DFT results

monoclinic In4N3Cl3 (space group Cm)
functional: PET-OMat-S (machine-learned potential)
shear modulus (Hill average): 11.50 GPa
Young's modulus (Hill average): 30.80 GPa
Poisson's ratio (Hill average): 0.339
longitudinal speed of sound in a polycrystal: 3.208 km/s
transverse speed of sound in a polycrystal: 1.585 km/s
elastic Debye temperature: 188.9 K

Li2NiW2O8 (space group P-1)
functional: revPBE
largest spin moment on one atom: 1.568 μB
observed: ordered moment = 1.8 μB (triclinic, for Ni, 1.5 K, neutron powder diffraction)

orthorhombic ordered In0.6Ga0.2Al0.2P (space group Imm2), (0 1 0) face, 6.0 Å slab
functional: DFT-PBEsol
surface energy: 0.82 J/m2

trigonal ordered ZnS0.5Se0.5 (space group P3m1), (11-20) face, 9.6 Å slab
functional: BLYP+D3
calculated smallest direct gap: 2.690 eV

orthorhombic W2MoSi6 (space group C222), (0 0 1) face, 6.6 Å slab
functional: DFT (LDA)
remark: doubtful: it includes the strain energy of another functional's geometry
surface energy: 2.40 J/m2

cubic BaTiO3 (space group Pm-3m)
functional: DFT (LDA)
volume: 12.2 Å³/atom
observed: volume = 13.14 Å³/atom (298 K, diffraction)

orthorhombic Fe3CoPtNi (space group Amm2), (0 1 0) face, 5.6 Å slab
functional: MACE-MPA-0 (machine-learned potential)
surface energy: 2.17 J/m2

FeB-type TiSi (space group Pnma)
functional: DFT-PBEsol
remark: doubtful: it includes the strain energy of another functional's geometry
formation energy: -0.85 eV/atom
observed: formation enthalpy = -159 kJ/mol, or -0.824 eV/atom

fergusonite LuTaO4 (space group C2/c), W(Ta), 1 in every 4 substituted
functional: DFT-PBEsol
remark: doubtful
substitution energy: 3.59 eV

orthorhombic Ta3W4Mo (space group Pmm2)
functional: PET-OMat-S (machine-learned potential)
formation energy: 0.06 eV/atom

orthorhombic TiIrO4 (space group Cmmm)
functional: DFT-PBE
density of states within about 0.2 eV of the Fermi level: 0.383 states/eV per atom

half-Heusler LiZnN
functional: DFT-PBEsol
volume: 9.6 Å³/atom
observed: volume = 9.67 Å³/atom (diffraction)

LiIn2 (space group P-3m1), (0001) surface, 21.7 Å film
functional: DFT-PBE
surface energy: 0.56 J/m2

chalcopyrite ZnSnAs2
functional: DFT-r2SCAN
volume: 25.3 Å³/atom
observed: volume = 25.04 Å³/atom (diffraction)

HfReS2Te2 (space group Imm2), (110) surface, 5.3 Å film
functional: DFT-PBE
mean distance to the nearest neighbour: 2.500 Å
distance between the film's outermost nuclei: 4.313 Å
shortest distance between two atoms: 2.338 Å

monoclinic Ge2Si2C (space group Cm), Al(Ge) (next to 4 Ge), 1 in every 12 substituted
functional: DFT-PBEsol
density of states within about 0.4 eV of the Fermi level: 0.186 states/eV per atom

monoclinic MnRh2Pd2In (space group Pm)
functional: DFT-r2SCAN
density of states within about 0.4 eV of the Fermi level: 0.757 states/eV per atom
spin polarisation near the Fermi level: 23.97 %
largest spin moment on one atom: 3.911 μB

Y2ScAlO6 (space group P-6m2), (11-20) surface, 5.3 Å film
functional: DFT-PBEsol
mean distance to the nearest neighbour: 1.961 Å
distance between the film's outermost nuclei: 3.597 Å
shortest distance between two atoms: 1.771 Å

Ag2PdSn (space group Pmmn), (100) surface, 9.4 Å film
functional: DFT-r2SCAN
density of states within about 0.2 eV of the Fermi level: 0.370 states/eV per atom

orthorhombic ordered Sn0.125Si0.375Ge0.5 (space group Amm2), Bi(Ge) (next to 2 Si and 2 Sn), 1 in every 16 substituted
functional: PET-OMat-S (machine-learned potential)
substitution energy: 1.28 eV

rhombohedral LiCu3O2 (space group R-3m), neutral O(i), 24-atom supercell, referenced to the pure elements
functional: DFT-PBEsol
formation energy: -0.20 eV

WMo2Si6 (space group Immm)
functional: MACE-MPA-0 (machine-learned potential)
formation energy: -0.46 eV/atom

tetragonal Ga2SbBi (space group I-42d), (1 1 0) face, 4.5 Å slab
functional: DFT-PBE
mean distance to the nearest neighbour: 2.680 Å
distance between the film's outermost nuclei: 3.000 Å
shortest distance between two atoms: 2.649 Å

beta-Si3N4, (0001) face, 7.3 Å slab
functional: DFT-r2SCAN
mean distance to the nearest neighbour: 1.673 Å
distance between the film's outermost nuclei: 6.359 Å
shortest distance between two atoms: 1.598 Å